Computed values

[PET-MAD-S 1.6 (machine-learned potential)] InGaAlP3 [Cm]: mean atomic volume = 22.0 Å³ per atom
[PET-OMat-S (machine-learned potential)] AlAs₅B₄(112̄0) surface [R3m], 3.5-Å-thick slab: surface energy σ = 0.70 J m-2
[SevenNet-0 (machine-learned potential)] AlLaO₆Y₂ [Cmc2₁]: transverse elastic wave velocity in the polycrystal = 3.154 km/s, Debye temperature from elastic constants = 434.4 K
[SevenNet-0 (machine-learned potential)] ordered Sn₀.₂Si₀.₃Ge₀.₅ [Cm], neutral Ge on the Si site (site 1 of 2), 30-atom simulation cell, with respect to the elemental phases: E_form = 0.03 eV
[PET-OMat-S (machine-learned potential)] GaN₆Sc₅ [C2/m], Cd atom occupying a Sc lattice site (site 1 of 3), 1/10 substitution: substitution energy E_sub = 6.26 eV
[PBE+D3] lithium nitride(112̄0) surface [P6/mmm], 12.6-Å-thick slab (remark: doubtful: it includes the strain energy of another functional's geometry): surface energy σ = 1.15 J m-2
[r²SCAN+rVV10] double perovskite Ba2MgWO6 [Fm-3m]: calculated maximum bandgap in the neighbourhood of the Fermi energy = 3.271 eV, calculated electronic gap between occupied and empty levels = 3.271 eV
[PBEsol] ordered Ge₀.₂₅Si₀.₇₅(0 1 0) surface [Imm2], slab thickness 12.8 Å, H-passivated: surface energy referenced to the bulk and molecular H₂ = 0.229 J m-2
[PBE] CoNiCu [Imm2]: net magnetic moment μ = 0.74 μB/atom
[PBE] wurtzite germanium carbide(101̄0) surface, slab thickness 11.3 Å, H-passivated: centre-to-centre vertical distance between the film's highest and lowest atoms other than hydrogen = 9.341 Å, minimum interatomic distance excluding H atoms = 1.978 Å
[vdW-DF-cx] Pt4S3Se3Te2 [Pm], neutral Se vacancy (site 3 of 3), 24-atom cell: density of states within about 0.4 eV of the Fermi energy = 0.289 states/eV per atom
[PBEsol] O3-NaO₂Rh [R3̄m], at a (0001) biaxial strain of -3%: unit-cell parameter a = 3.028 Å, cell parameter along the c axis = 15.68 Å [observed: unstrained NaO2Rh (R-3m): a = 3.097, c = 15.527 Å (diffraction)]